[r2SCAN+rVV10] RbGdCl4 (space group P2/c): rubidium 4p occupation number per atom = 6.0, occupied Rb 4p band centre relative to the VBM = -8.24 eV, gadolinium 5d occupation number per atom = 1.6, gadolinium 4f occupation number per atom = 7.1, occupied Gd 4f band centre relative to the VBM = -3.24 eV, chlorine 3p occupation number per atom = 5.5
[r2SCAN] orthorhombic In5RhSc6 (space group Cmmm): N_3d(EF) of Sc in states/(eV·Sc atom) = 0.76, N_4d(EF) of Rh in states/(eV·Rh atom) = 0.59, N_5s(EF) of In in states/(eV·In atom) = 0.028, N_5p(EF) of In in states/(eV·In atom) = 0.15
[r2SCAN] trigonal TiPuKO6 (space group P-31c): electron effective mass in the ab plane = 26 m_0
[r2SCAN] orthorhombic AlRh5Ta2 (space group Pbam): formation enthalpy = -0.79 eV/atom
[r2SCAN] rhombohedral Re3Li4O8 (space group R-3m): Vzz at the Re nucleus = 25.9 ×10²¹ V/m², ηQ(Re) = 0.10, modulus of the rhenium nuclear quadrupole coupling e²Qq/h = 1214 MHz, highest Re NQR frequency = 363 MHz
[r2SCAN] Ni5Ir3 (space group Cmmm): average Bader volume of Ni = 9.9 Å^3, average Bader volume of Ir = 15.5 Å^3
[r2SCAN+U] trigonal ReCrPbO6 (space group P312): Cr-projected spin moment magnitude from a calculation with spin-orbit coupling = 2.37 μ_B
[r2SCAN] monoclinic Pt4Y3Ge2 (space group C2/m): real part of the relative permittivity at 633 nm = -3.8, imaginary part of the relative permittivity at 633 nm = 12
[HSE06] UOTe (space group P4/nmm): calculated band gap = 0.10 eV; vs experiment: band gap 0 eV (a metal, no gap)
[r2SCAN+rVV10] orthorhombic ordered Sr0.25Ca0.75Te (space group Cmmm): energy offset between the first and second valence bands = 0.00 eV
[r2SCAN] HfTi2AuN (space group P4/mmm): bare conduction-electron plasma energy Ep = 2.87 eV, lowest of the three principal unscreened plasma energies = 2.26 eV, lowest plasmon energy = 13.82 eV, solar absorptance αs (opaque) = 47 %, visible light transmittance of a 10 nm film = 24 %, width of the hyperbolic frequency range = 0.00 eV
[r2SCAN] cubic AlGaAu (space group F-43m): average Bader volume of Au = 30.8 Å^3, average Bader volume of Ga = 15.9 Å^3, average Bader volume of Al = 8.1 Å^3
[r2SCAN+U] tetragonal VMn2O6 (space group P42/mnm): formation enthalpy = -2.07 eV/atom
[r2SCAN] orthorhombic AlAu4Ag (space group Cmmm): interband ε2 at 0.5 eV = 101, interband ε2 at 0.75 eV = 50, interband ε2 at 1 eV = 28, interband ε2 at 1.25 eV = 18, interband ε2 at 1.5 eV = 14, interband ε2 at 2 eV = 8.2
[r2SCAN+rVV10] cubic UPaRb2S6 (space group Fm-3m): Vzz at the Rb nucleus = 0.00 ×10²¹ V/m², Vzz at the U nucleus = 0.00 ×10²¹ V/m², Vzz at the S nucleus = -0.37 ×10²¹ V/m², ηQ(S) = 0.00, modulus of the sulfur nuclear quadrupole coupling e²Qq/h = 0.629 MHz, highest S NQR frequency = 0.314 MHz
[r2SCAN+rVV10] triclinic C11H10Cl2CuIN2S2 (space group P-1): carbon 2p occupation number per atom = 2.5, occupied C 2p band centre relative to the VBM = -6.48 eV, sulfur 3p occupation number per atom = 3.7, occupied S 3p band centre relative to the VBM = -4.66 eV, iodine 5p occupation number per atom = 5.6, occupied I 5p band centre relative to the VBM = -2.51 eV
[HSE06] monoclinic MoTi2Ba3O9 (space group C2/m): calculated band gap = 0.76 eV
[r2SCAN+U] rhombohedral VSiF6 (space group R-3): elastic modulus c11 = 73.4 GPa, elastic modulus c12 = -13.7 GPa, elastic modulus c13 = 30.5 GPa, elastic modulus c33 = 97.0 GPa, elastic modulus c44 = 63.1 GPa, elastic modulus c14 = -31.1 GPa
[r2SCAN] monoclinic SnInPd6Ba2 (space group C2/m): CIELAB lightness L* = 78, color coordinate a* = -2, CIELAB b* (+ yellow, − blue) = -2, C*ab = 3
[r2SCAN] orthorhombic Hg2Zn2O2(SeO4)2·H2O (space group Pbcm): average Bader volume of Hg = 21.2 Å^3, average Bader volume of Zn = 8.9 Å^3, average Bader volume of H = 1.5 Å^3, average Bader volume of Se = 8.3 Å^3, average Bader volume of O = 14.3 Å^3
[r2SCAN+rVV10] rhombohedral aluminum monotelluride (space group R3m): mh (∥ ab) = 1.4 m_0, effective mass of holes in the c direction = 0.17 m_0
[r2SCAN+rVV10] Sc3Te4 (space group R3m): calculated band gap = 0.00 eV
[r2SCAN] monoclinic BaS3O9 (space group P21): formation enthalpy = -1.74 eV/atom
[r2SCAN] orthorhombic AuNb2Ta (space group Cmmm): DOS at EF = 0.66 per eV per atom